Computed values

We ran DFT-PBE on Sc$_2$FeCoRh$_2$ in C2/m, no. 12 (remark: doubtful) and found that its total magnetic moment per atom is 0.52 μ_B/atom.

We ran DFT-PBE on the point defect $\mathrm{N_{O}}$ (next to 2 Hf) in HfZrO$_4$ in P$\bar{4}$m2, no. 115 (1 in every 16 substituted) (remark: doubtful) and found that its maximum spin magnetic moment on a single atom is 0.527 μ_B.

When ScRuP in P$\bar{6}$2m, no. 189 is calculated with MACE-MPA-0 (machine-learned potential), the E$_f$ is -1.17 eV per atom.

In the lab, AlCl3 (C2/m) shows a volume of 22.09 Å³/atom (diffraction). When aluminum chloride (AlCl₃) in C2/m, no. 12 is calculated with r²SCAN+D3(BJ), the mean atomic volume is 22.2 Å^3/atom.

We ran DFT-PBEsol on HfSnTe₄ in Imma, No. 74 and found that its DOS within ~0.4 eV of E$_F$ is 0.503 states/eV per atom.

We ran rVV10 on the neutral point defect $\mathrm{Ge_{Sb}}$ in hexagonal Ge$_2$Sb$_2$Te$_5$ (supercell size: 36 atoms) and found that its mean outward relaxation of the nearest neighbours around the defect is -0.042 Å and its largest displacement magnitude among host-lattice atoms is 0.238 Å.

When a sheet of PbGa2GeTe2 in C2/m (1 layer) is calculated with rev-vdW-DF2, the E$_f$ is -0.05 eV per atom.

When the (010) facet of TiCoSi in Pnma, no. 62 (3.7 Å thick film) is calculated with DFT-PBE (remark: doubtful: it includes the strain energy of another functional's geometry), the surface energy γ is 2.27 J/m^2.

We ran DFT-PBEsol on the neutral point defect $\mathrm{Hg_{Cd}}$ (site 3 of 5) in Cd$_5$HgS$_6$ in P3m1, no. 156 (36-atom cell, μ$_i$ = μ$_i$(pure element)) and found that its defect formation enthalpy ΔH$_f$ is 0.92 eV.

When the (100) facet of SnSi$_2$Ge$_3$ in Pmn2$_1$, no. 31 (4.1 Å film with H-terminated surfaces) is calculated with HSE06@PBE, the IP is 5.39 eV.

When ZrHf$_2$O$_6$ in C222, no. 21 is calculated with HSE06@PBE, the calculated bandgap is 6.08 eV.

When the (010) facet of InAlBi$_2$ in Amm2, no. 38 (12.1 Å thick film) is calculated with DFT-r2SCAN, the vacuum work function is 4.28 eV.

When Al substituting for Ge in a sheet of GeSe2 (25% Al) is calculated with DFT-PBE, the geometric thickness (center to center of the outermost atoms) is 3.169 Å, the mean dopant–neighbour distance over the 4 closest atoms is 2.418 Å and the relative change in area per atom is -2.263 %.

In experiments on TlI (Cmcm), the band gap is 2.8 eV. When cubic TlI is calculated with DFT (LDA), the calculated minimum direct band gap is 1.844 eV.

We ran PET-MAD-S 1.6 (machine-learned potential) on the neutral point defect $\mathrm{V_{Sn}}$ in Zr$_6$AlSn in Pm$\bar{3}$, no. 200 (32-atom cell, μ$_i$ = μ$_i$(pure element)) and found that its defect formation enthalpy ΔH$_f$ is 4.01 eV.

When the (10-10) surface of L11 PtAg in R-3m (5.7 Å film) is calculated with DFT-PBE, the mean NN distance is 2.743 Å, the geometric slab thickness excluding atomic radii is 4.950 Å and the separation of the closest pair of atoms is 2.636 Å.

When a sheet of Ti3GeS4Se4 is calculated with DFT (LDA) (remark: doubtful: it includes the strain energy of another functional's geometry), the E$_f$ is -0.96 eV per atom.

When the (11$\bar{2}$0) facet of ScInAlN$_3$ in P3m1, no. 156 (6.2 Å thick film) is calculated with PET-MAD-S 1.6 (machine-learned potential), the surface energy γ is 2.17 J/m^2.

We ran SevenNet-l3i5+D3(BJ) (machine-learned potential) on the (001) facet of HfPdSi in Pnma, no. 62 (7.5 Å thick film) and found that its surface energy γ is 2.60 J/m^2.

When ZrO2 (monoclinic, P21/c) is measured, the mean surface energy is 2.9 J/m² (surface enthalpy, hydrated surface, averaged over facets, calorimetry on nanoparticles). When the (100) facet of ZrO$_2$ in Pca2$_1$, no. 29 (10.5 Å thick film) is calculated with MACE-MPA-0 (machine-learned potential), the surface energy γ is 0.96 J/m^2.

We ran DFT (LDA) on TaAsP in Cm, no. 8 and found that its calculated bandgap is 0.00 eV.

When the (100) facet of TaSiAs in P4/nmm, no. 129 (8.7 Å thick film) is calculated with DFT-r2SCAN, the surface energy γ is 2.02 J/m^2.

We ran DFT-PBEsol on VFeN$_2$ in P$\bar{4}$m2, no. 115 and found that its DOS within ~0.4 eV of E$_F$ is 0.820 states/eV per atom, its near-E$_F$ spin polarization is -1.75 % and its maximum spin magnetic moment on a single atom is 0.285 μ_B.

We ran DFT-r2SCAN on the neutral point defect $\mathrm{V_{Au}}$ (12-fold site) in gamma-brass Au$_5$Cd$_8$ (26-atom cell, Cd-rich growth conditions) (remark: doubtful) and found that its defect formation enthalpy ΔH$_f$ is -0.01 eV.

We ran DFT-r2SCAN on Na$_2$LiBi$_3$S$_6$ in C2/m, no. 12 and found that its highest zone-center phonon frequency of the computed cell is 260.0 cm^-1.

When the (010) facet of α-ZrSi (7.5 Å thick film) is calculated with PW91, the vacuum work function is 3.56 eV.

We ran r²SCAN+SOC on the (010) surface of WMoGe2Si2 in Amm2 (7.0 Å film) (remark: doubtful) and found that its DOS within ~0.2 eV of E$_F$ is 0.628 states/eV per atom.

When a sheet of 1T-HfS2 in P-3m1 (2 layers) is calculated with DFT-r2SCAN, the EA is 5.11 eV.

We ran DFT-PBE on the (11-20) surface of ilmenite-type MgSnO3 in R-3 (8.0 Å film) and found that its calculated minimum direct band gap is 1.337 eV.

Experimentally, bulk BiTaO4 (P-1) has a band gap of 2.77 eV (powder, UV-visible diffuse reflectance). When the (110) facet of BiTaO$_4$ in I4$_1$/amd, no. 141 (8.0 Å thick film) is calculated with DFT-PBE, the calculated minimum direct band gap is 3.028 eV.

We ran DFT-r2SCAN on SnGe$_3$Si$_2$N$_8$ in Pm, no. 6 and found that its calculated largest gap near E$_F$ is 2.713 eV and its calculated E$_{gap}$ (HOMO-LUMO) is 2.713 eV.

When Zn substituting for Pd (12-fold site) in Pd5CdAs in P4/mmm (5% Zn) is calculated with DFT-PBEsol, the DOS within ~0.4 eV of E$_F$ is 0.292 states/eV per atom.